Simulation summary

Ti₃CoS₆ in R3, R3 order with 55% unlike pairs
functional: r2SCAN
volume: 17.6 Å³ per atom

MoPt₃ in Pmmm
functional: vdW-DF
formation energy: -0.25 eV per atom

GaAl₂N₃ in Amm2
functional: PET-OMAD-S (machine-learned potential)
formation energy: -1.04 eV per atom

tungstenite (tungsten disulfide) in P6₃/mmc, +3.6% shear strain between [11-20] and [1-100]
functional: GFN1-xTB (tight binding)
hole mass (harmonic mean over directions): 0.640 m_e
energy relative to the unstrained cell: 5.705 meV/atom
shear stress: 2.969 GPa
measured: WS2 (single layer, P63/mmc): hole mass 0.39 m_e (monolayer, film, 300 K, parabolic fit of ARPES bands)

Mn₂SnPb₃ in Fmm2
functional: v2-sregTM
net magnetic moment: 0.97 μB per atom

KU₂S₆ in Immm
functional: r2SCAN
remark: doubtful: this method may have relaxed the cell to another structure than the given one
formation energy: -1.54 eV per atom

Nb (niobium) in Im-3m
functional: PBEsol+DMFT
computed band gap: 0.00 eV
measured: band gap 0 eV (a metal, no gap)

TiSn₂S₄Se₂ in P-3m1
functional: r²SCAN+D3(BJ)
computed smallest direct gap: 0.595 eV

Hf5Os4Co in P4/mmm, +3% biaxial strain in the (001) plane
functional: HSEsol
computed band gap: 0.00 eV

PbSi₄C₇ in Amm2
functional: mBEEF
remark: doubtful
density of states within about 0.4 eV of the Fermi level: 0.281 states/eV per atom

CoAg₂Cu₂ in I4/mmm
functional: EAM (force field)
shear modulus (Hill average): 36.48 GPa
Young's modulus (Hill average): 99.32 GPa
elastic constant C11: 170.9 GPa
elastic constant C12: 73.26 GPa
elastic constant C13: 111.5 GPa
elastic constant C33: 140.5 GPa

PbSi₆C₃ in R3m
functional: r²SCAN+rVV10
density of states within about 0.2 eV of the Fermi level: 0.139 states/eV per atom

BiSeBr (bismuth selenobromide) in P6₃mc
functional: rev-vdW-DF2
bulk modulus: 22 GPa

Nb₃VS₈ in P-6m2
functional: r²SCAN+D3(BJ)
bulk modulus: 52 GPa

stannite Cu₂ZnSiTe₄, +3% uniaxial strain along [110]
functional: HSE06
volume: 27.2 Å³ per atom

V₃SeS in Cmcm
functional: BEEF-vdW
formation energy: -0.62 eV per atom

NbCdI4 in C2/m
functional: r²SCAN+D3(BJ)
shortest distance from Cd to its first shell of neighbours: 3.035 Å
longest distance from Cd to its first shell of neighbours: 3.070 Å

ordered CdSe₀.₅Te₀.₅ in P3m1, +4.5% shear strain between [0001] and [11-20]
functional: HSE06
computed band gap: 1.02 eV

P₂Se₃ (diphosphorus triselenide) in P-3m1
functional: PBEsol+D3(BJ)
formation energy: -0.03 eV per atom

HfS₃ (hafnium trisulfide) in P2₁/m, -3% uniaxial strain along [100]
functional: TASK
mean electron effective mass: 0.63 electron masses

ZrTaMo₄ in Cmmm
functional: EAM (force field)
volume: 16.8 Å³ per atom

BeTl₂SiTe₄ in Fmm2
functional: r2SCAN
density: 6.600 g/cm³
mean distance to the nearest neighbour: 2.693 Å
lattice constant a: 12.07 Å
lattice constant b: 12.11 Å
lattice constant c: 19.76 Å
mean distance from the Si site to its 4 nearest neighbours: 2.540 Å

ScSi in Pnma
functional: PBEsol
formation energy: -0.91 eV per atom

Ag4TeSeS6 in P1
functional: HSE12
onset of strong absorption (10 per μm): 2.969 eV
reflectance at 589 nm: 23.25 %
refractive index at 589 nm: 2.862
extinction coefficient at 589 nm: 0.000
refractive index at 193 nm: 2.254
extinction coefficient at 193 nm: 1.297